Computed values

Calculations on VRu$_{2}$HfN$_{4}$ [P3m1] with PBEsol yield an atomic volume of 10 Å3/atom.
In experiments on unstrained Ca3GeO (Pm-3m), the volume is 21.14 Å³/atom (diffraction). Calculations on cubic inverse perovskite Ca$_{3}$GeO (+3% biaxial strain in the (001) plane) with SCAN yield an atomic volume of 22 Å3/atom.
Calculations on Li2MgF4 [Cmmm] with PET-MAD-S 1.6+D3(BJ) (machine-learned potential) yield an atomic volume of 10 Å3/atom.
Calculations on NbFeBC [P4/nmm] with MACE-MPA-0 (machine-learned potential) yield an atomic volume of 10 Å3/atom.
With rev-vdW-DF2, we obtain for SrGeBr$_{6}$ [Fm$\bar{3}$m] an atomic volume of 42 Å3/atom.
Calculations on Mg2CrN3 [C2/c] with r2SCAN yield an atomic volume of 11 Å3/atom.
With PBEsol, we obtain for MnFe2Pt2Pd [P4/mmm] an atomic volume of 14 Å3/atom.
With PBEsol, we obtain for KBaSb [P$\bar{6}$2m] an atomic volume of 39 Å3/atom.
In experiments on RhMn (Pm-3m), the volume is 14.10 Å³/atom (diffraction). Calculations on CsCl-type RhMn with MACE-MPA-0 (machine-learned potential) (remark: not the ground state; doubtful: the cell's symmetry or starting geometry may have kept it from a lower structure) yield an atomic volume of 14 Å3/atom.
With r2SCAN, we obtain for TiAuAl [P6$_{3}$/mmc] (+0.75% biaxial strain in the (10-10) plane) an atomic volume of 16 Å3/atom.
Calculations on Al$_{4}$SiO$_{8}$ [C2/m] (-2.4% biaxial strain in the (001) plane) with rigid-ion Morse (force field) yield an atomic volume of 9 Å3/atom.
Calculations on CsLaCdSe3 [Cmcm] with PBEsol yield an atomic volume of 33 Å3/atom.
With SevenNet-0 (machine-learned potential), we obtain for KLaTi$_{2}$O$_{6}$ [Amm2] an atomic volume of 12 Å3/atom.
Calculations on Ba$_{3}$LaAg$_{4}$ [R$\bar{3}$m] with PBEsol yield an atomic volume of 30 Å3/atom.
With PBEsol, we obtain for In$_{4}$SiO$_{8}$ [C2/m] an atomic volume of 13 Å3/atom.
With PBEsol, we obtain for Sc$_{9}$Pd$_{11}$ [I4/m] (at 4 GPa) an atomic volume of 17 Å3/atom.